Calculated properties

| crystal | symmetry | case | method | remark | result | experiment |
|---|---|---|---|---|---|---|
| PbZrO3 | Amm2 | - | PET-MAD-S 1.6+D3(BJ) (machine-learned potential) | - | cell volume per atom 14.5 Å³/atom | volume = 14.36 Å³/atom (diffraction) |
| In4B2Sb3As3 | P-4m2 | - | PET-MAD-S 1.6 (machine-learned potential) | - | bulk modulus K 63 GPa | - |
| HfPt2Se6 | C2/m | - | r2SCAN+D3(BJ) | - | m_e* 0.60 m_e | - |
| YbNiIn5 | P4/mmm | - | MACE-MPA-0 (machine-learned potential) | without LO-TO splitting | highest-frequency Γ mode without LO–TO splitting 157 cm-1 | - |
| Co4Sb4SeS3 | R3 | - | HSE06 | - | density ρ 7.453 g/cm³; average nearest-neighbor distance 2.393 Å; lattice parameter a 8.286 Å; c 10.10 Å; average Co-site bond length (6 nearest neighbors) 2.430 Å | - |
| GaSe | Fm-3m | - | LDA | - | average DOS within approximately ±0.2 eV of the Fermi level 0.381 states/eV per atom; average Fermi velocity 10.67 10⁵ m/s | - |
| Zn4SeSTe2 | Aem2 | - | Stillinger-Weber (force field) | - | cell volume per atom 24.8 Å³/atom | - |
| Ba2BiVN4 | P4mm | - | PET-MAD-S 1.6 (machine-learned potential) | - | formation enthalpy -0.58 eV atom⁻¹ | - |
| YAuO2 | P63/mmc | - | PBEsol | - | lowest Γ-point phonon frequency excluding acoustic modes (imaginary reported as negative) 23.71 cm-1; ε_∞ (isotropic average) 5.696; orientationally averaged refractive index in the long-wavelength limit 2.387; extraordinary minus ordinary refractive index -0.137 | - |
| Sn3Pb3S2Te4 | Pm | +1% uniaxial strain along [100], other dimensions held | PET-OMat-S (machine-learned potential) | - | energy relative to the unstrained structure 0.494 meV/atom; axial stress under uniaxial loading (tensile positive) 0.502 GPa | - |
| Cs2SiF6 | Fm-3m | -1% biaxial strain parallel to (111) | sX-LDA | - | calculated smallest direct gap 9.359 eV | - |
| MgCo6GaC2 | Fm-3m | spins ferromagnetic | r2SCAN-L | - | average DOS within approximately ±0.2 eV of the Fermi level 0.613 states/eV per atom; spin polarization ratio near the Fermi energy -40.48 %; maximum local spin moment 0.270 μ_B | - |